DFT results

formula  space group  case  functional  remark  result  measured
La2GeS5  Pbam  -  MS1  -  theoretical band gap 0.00 eV  -
TaMoSe4  Pm, No. 6  two-dimensional crystal, layer count 2  HSE06+D3(BJ)  -  theoretical band gap 0.00 eV  -
potassium germyl  Pm, No. 6  antimony on the germanium site, substituted fraction x = 1/6  r2SCAN+D3(BJ)  doubtful: it includes the strain energy of another functional's geometry  substitution energy 1.85 eV  -
CdHg3S2Te2  Amm2, No. 38  neutral sulfur-site vacancy, 32 atoms per supercell, pure elements as reference  LDA  doubtful: it includes the strain energy of another functional's geometry  formation energy 1.79 eV  -
Sr6Rh2Ag  P-31m, No. 162  palladium on the rhodium site, Pd doping level: 16.7%  HSE06  -  density of states within about 0.4 eV of the Fermi level 0.493 states/eV per atom  -
Ni4Au2Si7  -  film, in (001) orientation,, ca. 8 Å thick, outermost nickel exchanged for cobalt  HSE06  -  theoretical band gap 0.00 eV  -
Y6AlSb2  P-62m, No. 189  -  HSEsol  -  density of states within about 0.2 eV of the Fermi level 0.841 states/eV per atom  -
BaZnBiSb  I4/mmm, No. 139  (100)-oriented surface, slab thickness = 4.5 Å  PBEsol  -  mean distance to the nearest neighbour 2.964 Å; distance between the film's outermost nuclei 6.927 Å; shortest distance between two atoms 2.680 Å  -
body-centered cubic sodium  -  (111)-oriented surface, slab thickness = 19.3 Å  PBEsol  -  surface energy 0.28 J/m²  Na (Im-3m): mean surface energy = 0.234 J/m² (estimated from the liquid's surface energy at the melting point)
Pt3Cu2In  Cmmm, No. 65  -  r²SCAN  -  formation energy -0.34 eV per atom  -
SrAlSiH  -  film, in (11-20) orientation,, with a thickness of about 8 Å  HSE06  -  theoretical band gap 0.93 eV  -
Ti2Ir2Co2ZnAl  P-4m2, No. 115  neutral zinc antisite on the titanium site (site 1 of 2), cell size N_atoms = 32  r²SCAN  -  density of states within about 0.4 eV of the Fermi level 0.406 states/eV per atom; spin polarisation near the Fermi level 18.23 %; net spin moment of the cell 4.232 μB; largest spin moment on one atom 1.097 μB  -
V2CuAl  P4/mmm  Ni substituting for Cu, 1 in 8  HSE06  -  substitution energy -0.40 eV  -
Na3LiB4C4  P-6m2, No. 187  -  PBEsol  -  formation energy -0.09 eV per atom  -
CaRhGe2  C2/m  neutral Ge-on-Rh antisite, 32-atom cell  PBEsol  -  density of states within about 0.4 eV of the Fermi level 0.407 states/eV per atom  -
SrMgH4  Cmc21, No. 36  potassium on the strontium site, K doping level: 8.33%  r²SCAN  -  lattice constant a 3.974 Å; lattice constant b 13.47 Å; lattice constant c 5.560 Å; mean distance from the doped site to its 10 nearest neighbours 2.768 Å; change in volume per atom 0.053 %  -
magnesium fluoride  -  film, in (110) orientation,, ca. 10 Å thick, outermost fluorine exchanged for bromine  TASK  -  ionization potential 5.16 eV  -
AgCu2GaS4  Pmn21, No. 31  neutral gallium-site vacancy, cell size N_atoms = 32  r²SCAN  -  mean outward shift of the defect site's first shell of neighbours -0.238 Å; largest shift of a host atom 0.814 Å  -
Cd2Ge2PAs3  C2, No. 5  -  HSE06  -  volume 24.6 Å³ per atom  -
Cd2HgSeTe2  Cmc21, No. 36  -  PBEsol  without LO-TO splitting  highest zone-center phonon frequency 182 cm⁻¹  -
CoIrAl2O8  Immm, No. 71  -  r²SCAN  -  mean distance from Co to its 6 nearest neighbours 1.860 Å  -
MgCu3Zn9  P-1  neutral Mg-on-Cu antisite (next to 2 Cu and 8 Zn), 26-atom cell, from the pure elements  GAM  doubtful: it includes the strain energy of another functional's geometry  formation energy 1.33 eV  -
Nb8Mn5Fe3  Pm-3m  -  PBEsol  -  density of states within about 0.4 eV of the Fermi level 0.788 states/eV per atom; spin polarisation near the Fermi level 31.20 %; shear modulus (Hill average) 79.19 GPa; Young's modulus (Hill average) 213.1 GPa; elastic constant C11 377.5 GPa; elastic constant C12 156.3 GPa  -
MgLaCu2Ga2  P-3m1, No. 164  (10-10)-oriented surface, slab thickness = 11.0 Å  BLYP  -  density of states within about 0.2 eV of the Fermi level 0.670 states/eV per atom  -
Sc3PdAl3Si2  P-62m, No. 189  (10-10)-oriented surface, slab thickness = 22.8 Å  r²SCAN  -  theoretical band gap 0.00 eV  -
Sc5RhGa4  P4/mmm  (110) surface, 9.3 Å film  r2SCAN-L  -  density of states within about 0.2 eV of the Fermi level 0.747 states/eV per atom  -
Ag7AuGa2Sb  Cm, No. 8  -  r²SCAN  doubtful  energy of mixing from Au8Ga2Sb and Ag8Ga2Sb in the C2/m structure -11.21 meV/atom  -
BaMoO4  C2/c  Ca substituting for Mo, 1 in 4  LDA  doubtful: it includes the strain energy of another functional's geometry  substitution energy 8.57 eV  -
CsCo2Se2  I4/mmm, No. 139  bromine on the selenium site, substituted fraction x = 1/10  PBEsol  -  lattice constant a 3.849 Å; lattice constant c 14.24 Å; mean distance from the doped site to its 4 nearest neighbours 2.443 Å; change in volume per atom 0.856 %  -
RbCdIrCl6  P312, No. 149  -  PBEsol  -  theoretical band gap 2.24 eV  -
Hf3CoGe2  Pnma, No. 62  (100)-oriented surface, slab thickness = 10.5 Å  HSE06  -  density of states within about 0.2 eV of the Fermi level 0.494 states/eV per atom  -
Sr3BeN2O  P4/mmm, No. 123  -  MN12-SX  -  theoretical widest gap near the Fermi level 1.905 eV; theoretical gap between filled and empty levels 1.905 eV  -